Computed values

* Mg1 O2 Sn1 (#74), Imm2 order: PET-MAD-S 1.6 (machine-learned potential) V/N 17.9 Å³/atom
* cubic ZrC: PBE N(E) within ~0.2 eV of E$_F$ 0.153 states/eV per atom, average electron speed at the Fermi level 5.581 10⁵ m/s, Hill-averaged shear modulus G$_H$ 161.7 GPa, Young's modulus (Voigt–Reuss–Hill average) 391.1 GPa, c$_{11}$ 459.7 GPa, c$_{12}$ 106.7 GPa; vs observed: shear modulus 162 GPa, Young's modulus 395 GPa (298 K), C11 472 GPa (rock salt, single crystal), C12 98.7 GPa (single crystal, 298 K, carbon-deficient, ZrC0.89 to ZrC0.94)
* BaCo4As6 (C2/c): PBE highest spin magnetic moment among all atomic sites 0.000 μ_B
* ε-FeSi (#198), +0.8% biaxial strain in the (001) plane: PBEsol (remark: doubtful: the gap is so narrow that the bands may be crossed or inverted) computed electronic band gap 0.11 eV; vs observed: unstrained FeSi (B20 (ε), P213): band gap 0.05 eV
* ZnTe (P63mc), +2% biaxial strain in the (0001) plane: HSE06@PBE computed smallest valence-to-conduction band gap at the same k-point 1.941 eV; vs observed: unstrained ZnTe (sphalerite, F-43m): band gap 2.25 eV (at Γ)
* BiSb3Se4Te2 (Pm), +1.5% biaxial strain in the (001) plane: HSEsol computed smallest valence-to-conduction band gap at the same k-point 0.490 eV
* Mo1 Se2, 2D sheet, +1.2% uniaxial strain in its plane, at right angles to a shortest lattice vector: PBEsol m$_h$* (harmonic average over directions) 0.630 m_e, total energy per atom referenced to zero strain 1.494 meV/atom, uniaxial membrane stress (negative in compression) 1.313 N/m
* Ge1 N4 Si2 (#160), +3% uniaxial strain along [0001], other dimensions held: LDA computed electronic band gap 2.08 eV
* Al4 Pd4 Sr1 Zr1 (#99): MACE-MPA-0 (machine-learned potential) Hill-averaged shear modulus G$_H$ 22.52 GPa, Young's modulus (Voigt–Reuss–Hill average) 62.46 GPa, c$_{11}$ 119.1 GPa, c$_{12}$ 65.44 GPa, c$_{13}$ 86.74 GPa, c$_{33}$ 118.0 GPa
* Re1 S8 W3 (#25), +1.2% uniaxial strain along [001]: PBE+D3(BJ) a-axis lattice constant 3.135 Å, unit cell dimension b 12.09 Å, cell parameter along the c axis 5.524 Å, volumetric mass density 7.882 g/cc, ⟨d$_{NN}$⟩ 2.399 Å, d$_{min}$(S–first shell) 2.376 Å
* Hf2S3Se, sheet, +0.75% uniaxial strain in its plane, at right angles to a shortest lattice vector: PBE conduction band minimum below the vacuum level 5.07 eV
* tetragonal ZrO$_2$, at 2 GPa: PET-OMAD-S (machine-learned potential) V/N 11.0 Å³/atom; vs observed: ZrO2 (P42/nmc) at ambient pressure: volume 11.13 Å³/atom (diffraction)
* Hf1 O4 Zr1 (#115), -0.8% biaxial strain in the (001) plane: SevenNet-0+D3(BJ) (machine-learned potential) total energy per atom referenced to zero strain 2.371 meV/atom, mean biaxial stress (tension positive) -4.225 GPa
* Ta4CN3 (P-3m1): MACE-MPA-0 (machine-learned potential) c$_{44}$ 109.5 GPa
* Bi4 Cd1 Ge1 P2 (#187), at 3 GPa: r²SCAN (remark: doubtful) N(E) within ~0.2 eV of E$_F$ 0.379 states/eV per atom
* Cd6Se5Te (R3), +2% uniaxial strain along [0001]: bond-order (force field) total energy per atom referenced to zero strain 2.007 meV/atom, σ$_{uniaxial}$ (tensile > 0) 1.198 GPa
* WTi3O8 (C2/m), +1.5% biaxial strain in the (010) plane: LDA (remark: doubtful) V/N 10.5 Å³/atom
* B2 Ga1 N3 (#44): PBEsol Hill-averaged shear modulus G$_H$ 228.7 GPa, Young's modulus (Voigt–Reuss–Hill average) 547.0 GPa, Poisson's ratio (Voigt–Reuss–Hill average) 0.196, Vickers hardness (empirical model) 34.53 GPa, longitudinal acoustic velocity (polycrystalline average) 11.02 km s⁻¹
* Mo2 N5 Si2 V1 (#160), +1.5% uniaxial strain along [0001]: PBEsol mean transverse normal strain -0.236 %
* Fe3Pd5Ag2 (C2/m): PBE a-axis lattice constant 14.00 Å, unit cell dimension b 3.939 Å, cell parameter along the c axis 5.510 Å, conventional unit cell angle β 99.30 deg
* S1 Se3 Sn2 (#156): PBE+D3(BJ) Hill-averaged shear modulus G$_H$ 20.51 GPa, Young's modulus (Voigt–Reuss–Hill average) 51.44 GPa, c$_{11}$ 108.0 GPa, c$_{12}$ 29.90 GPa, c$_{13}$ 16.85 GPa
* SnPbZrNbO6 (Imm2), +1.5% uniaxial strain along [100]: PBEsol V/N 13.9 Å³/atom
* Ba1 O6 Sr1 Ti2 (#123), +2.4% uniaxial strain along [100], other dimensions held: HSE06 computed smallest valence-to-conduction band gap at the same k-point 3.213 eV; vs observed: Ba1 O6 Sr1 Ti2 (alloy, Pm-3m): smallest direct gap 3.96 eV (film, optical transmittance)
* Mo1 S2 Se6 W3, 2D sheet, +3% biaxial strain in its plane: LAK computed electronic band gap 1.11 eV
* As2 O1 Si2 (#36): PBEsol formation enthalpy -0.69 eV/atom
* F2 Sn1 (#92), -1% biaxial strain in the (110) plane: PBE (remark: without LO-TO splitting) ω$_{max}$(Γ) 412 cm-1
* Hf1 S4 V1 (#187): WC net spin moment 0.12 μB/atom
* I2 Pb1, 2D sheet: PW91 electron effective mass m* 0.29 m_e
* In1 Pb1 (#166): PBE N(E) within ~0.2 eV of E$_F$ 0.468 states/eV per atom, average electron speed at the Fermi level 11.43 10⁵ m/s, Drude plasma energy ħω_p averaged over directions 7.867 eV, ħω_p,ab 7.864 eV, Drude plasma frequency for light polarized along c 7.874 eV, (ρλ)_avg over directions 9.893 10⁻¹⁶ Ω m²
* Fe2 Pd3 Pt3 (#99): PBE net spin moment 1.08 μB/atom
* Co2 Pd2 Pt1 Si5 (#99): PBE N(E) within ~0.2 eV of E$_F$ 0.500 states/eV per atom
* B3 Ga1 N2 P2 (#25): PBE+D3(BJ) electron effective mass m* 0.23 m_e